DFT-r2SCAN run on F8NaO40Ti8Tl7W8 (Cm, No. 8), (11-1) facet (remark: may be polar) finished: surface energy = 1.0 J/m²
DFT-r2SCAN run on CdGeO3 ilmenite finished: density-of-states mass of the electrons = 0.23 mₑ, density-of-states mass of the holes = 11.22 mₑ, electrons' least distance to the next band, among the states near their edge = 4.20 eV, electron mass in the lightest direction = 0.22 mₑ, electron mass in the heaviest direction = 0.24 mₑ, distance from the electrons' edge to the other spin's = 0.00 eV
DFT-r2SCAN run on Hg (R-3m, No. 166), spin-paired calculation finished: formation energy = 0.0 eV per atom
DFT-r2SCAN run on Au2GaBO4 (I-4), (213) surface (remark: perhaps lowered by a distortion) finished: surface energy = 0.2 J/m²
r2SCAN+rVV10 run on BiPbSbZn (R3m, No. 160) finished: shear modulus = 15 GPa, Young's modulus = 39 GPa
r2SCAN+rVV10 run on SrGeO2 (Pmmn) finished: magnetic moment = 0.0 μB per atom
DFT-HSE06 run on C3N6Sm2 (C2/m, No. 12) (remark: 4f levels left out) finished: calculated least direct gap = 3.73 eV, calculated band gap with spin-orbit coupling = 3.56 eV
DFT-r2SCAN run on Ga3O3N (R-3m), (10-10) surface finished: ionization energy = 7.0 eV
r2SCAN+rVV10, against HSE06's band edges run on Cd4SSe3 (Pmn2_1, No. 31), Sn(Se) defect finished: defect's donor level, below the conduction-band bottom = 0.66 eV, defect's acceptor level, above the valence-band top = 1.42 eV, defect's deepest level, from the nearer band edge = 0.66 eV, peak of the defect's emission = 0.52 eV, defect's classical barrier to capture = 0.12 eV
r2SCANh run on Ga15O32Zn8Zr (R-3m, No. 166) finished: volume = 10 Å³ per atom
DFT-r2SCAN run on N24ReSi17 (Pm, No. 6) finished: density = 3.73 g/cm³, energy above competing phases = 80 meV/atom, cohesive energy = 5.94 eV/atom
DFT-r2SCAN run on GaSe2Tl (I4/mcm, No. 140) finished: formation energy = -0.1 eV per atom
DFT-r2SCAN run on As3STh4 (P2/c, No. 13), (121) facet (remark: on (121), next to Th) finished: barrier to splitting gaseous NH3 in r2SCAN = 0.19 eV, transition-state energy for splitting NH3 in r2SCAN = 0.19 eV
DFT-r2SCAN run on Ba2BiInO6 (Fm-3m), (210) surface finished: surface energy = 1.2 J/m²
HSE06+D3 run on CdSnTe4Tl2 (I-42m, No. 121) finished: magnetic moment = 0.0 μB per atom
r2SCAN+rVV10 run on NiAs-type RhBi (P63/mmc) finished: bulk modulus = 135 GPa
RPBE against the same mixture relaxed again run on AlCZr2 MAX phase (P6_3/mmc, No. 194), compare: mixture finished: energy in RPBE above the mixture of its competing phases = 15 meV per atom
DFT-r2SCAN run on Pd8Pu (I4/mmm, No. 139), (110) facet finished: surface energy = 1.6 J/m²
RPBE run on C4NbZr3 (R-3m, No. 166), (01-18) facet, slab: large finished: adsorption energy of O by RPBE = -0.05 eV
DFT-r2SCAN run on Zr3Ge2 (P4/mbm) finished: formation energy = -0.9 eV per atom
DFT-r2SCAN run on NaInW2O8 (P2/c) finished: formation energy = -2.3 eV per atom
an estimate of Ce³⁺'s light (r2SCAN+U ΔSCF and a learned potential's force constants, scaled to measurement) run on GaLiMgS4Sr (I-4, No. 82) finished: estimated energy of Ce³⁺'s 5d-4f emission = 3.04 eV
DFT-r2SCAN run on C16CuO48Ti7 (P-1, No. 2) finished: density = 2.73 g/cm³, energy above competing phases = 74 meV/atom, cohesive energy = 5.93 eV/atom
DFT-HSE06 run on O4Rb2W (C2/m, No. 12) finished: calculated band gap = 6.2 eV
r2SCAN+rVV10 run on wurtzite MgS (P63mc) finished: bulk modulus = 61 GPa; vs experimental value: MgS (Fm-3m): bulk modulus 78.9 GPa (powder, high-pressure equation of state)
DFT-PBEsol run on GaTe3Zr3 (P2_1/m, No. 11) finished: density = 6.89 g/cm³, energy above competing phases = 114 meV/atom, states at Fermi level = 0.40 per eV per atom
DFT-HSE06 run on N2SeZr2 (P6_3/mmc, No. 194) finished: calculated least direct gap = 2.49 eV, calculated band gap with spin-orbit coupling = 1.13 eV
DFT-r2SCAN run on RuB2 (Pmmn) finished: bulk modulus = 297 GPa; vs experimental value: bulk modulus 281 GPa (X-ray diffraction under pressure)
DFT-r2SCAN run on melilite-type Eu2MnO7Si2 finished: volume = 14 Å³ per atom; vs experimental value: volume 14.25 Å³/atom (293 K, diffraction)
r2SCAN+rVV10 run on BaSe4Sm2 (Pnma, No. 62) finished: density = 6.01 g/cm³, energy above competing phases = -34 meV/atom; vs experimental value: density 6.02 g/cm³ (CaFe2O4 type, X-ray density)
DFT-r2SCAN run on MoTiZr (Imma, No. 74) finished: adsorption energy of F by r2SCAN = -3.184 eV
r2SCAN+rVV10 run on GaSb, (100) facet finished: surface energy = 0.9 J/m²